First-principles data

With VASP (PBE), we obtain for Rh deposited on Rh(100) at 700 K at a rate of 10 ML/s an energy barrier for adatom migration on a terrace of 0.800 eV, a barrier for diffusion down a step of 1.03 eV, a log₁₀ of the surface density of islands in 1/cm² of 12.49, a seed-layer fraction not covered at 1 monolayers of 26.7 % and a share of atoms swapped into the seed layer of 0.0 %.

With PBE, we obtain for the (21-30) surface of CePa2 (space group P6/mmm) a surface formation energy of 1.19 J/m².

With VASP (PBEsol with hybrid band edges), we obtain for GeO$_2$–SnO$_2$ alloy (45% SnO$_2$) doped with Al to 10^15.85 cm⁻³ and grown at 1000 °C, anion share 0.66 and a hydrogen partial pressure of 10^−4 bar (remark: hydrogen from H2 or its compound with the anion, whichever gives it the lower chemical potential) an acceptor level measured from the valence-band edge of 0.632 eV.

With our DFT code (r2SCAN), we obtain for 10^19.9 cm⁻³ Al-doped Si after growth at 1200 °C in 10^−3.5 bar of hydrogen followed by an anneal at 400 °C a log₁₀ of the hole density in cm⁻³ of 19.90, a log10 concentration at the solubility limit (at./cm³) of 19.92 and a thermodynamic supersaturation of -0.0101 eV.

Calculations on Mo$_3$Ge$_4$Si$_2$ (space group Pnma, orthorhombic) with r2SCAN yield a crystal density of 7.73 g/cm^3, a signed distance to the hull of all other phases (positive above) of 4 meV per atom, an atomization energy per atom of 4.89 eV per atom and a total density of states (TDOS) at E$_F$ of 0.10 per eV per atom.

With our DFT code (r2SCAN), we obtain for ZnO doped to 10^15 cm⁻³ with lithium, grown at 850 °C in 10^0 bar of hydrogen with the anion chemical potential a fraction 0.9 of the way from the anion-poor to the anion-rich limit, and subsequently annealed at 850 °C (remark: hydrogen from H2 or its compound with the anion, whichever gives it the lower chemical potential; an upper limit) a log₁₀(compensating charge density/cm⁻³) of 12.

Calculations on TlIO4 (space group I41/a) with r2SCAN+rVV10 yield a magnetic moment of 0.00 μ_B/atom.

With r2SCAN+rVV10, we obtain for the (001) face of LaLuAs (space group I4/mmm, tetragonal) a work function φ of 2.89 eV.

With r2SCAN, we obtain for SrHgI (space group R-3m, rhombohedral) a crystal density of 5.86 g/cm^3, a signed distance to the hull of all other phases (positive above) of 97 meV per atom, an atomization energy per atom of 2.33 eV per atom and a total density of states (TDOS) at E$_F$ of 0.44 per eV per atom.

Calculations on BaBiO$_2$Cl (space group Cmcm, orthorhombic) with HSE06 yield a calculated minimum direct energy gap of 4.39 eV. Experiment gives BaBiO2Cl (Cmcm) a band gap of 3.71 eV (powder, UV-vis diffuse reflectance).

With r2SCAN, against HSE06's band edges, we obtain for S-site P (P$_\text{S}$) in Na$_2$Be$_3$S$_4$ (space group P-4m2, tetragonal) an acceptor ionization energy of the dopant of 1.05 eV and a distance of the deepest charge transition level from the closer band edge of 1.05 eV.

Calculations on [Zn(TiF$_6$)(pyrazine)2]_n (ε = +2%) with r2SCAN-D4 geometry with van der Waals radii yield a pore-limiting diameter of 3.59 Å.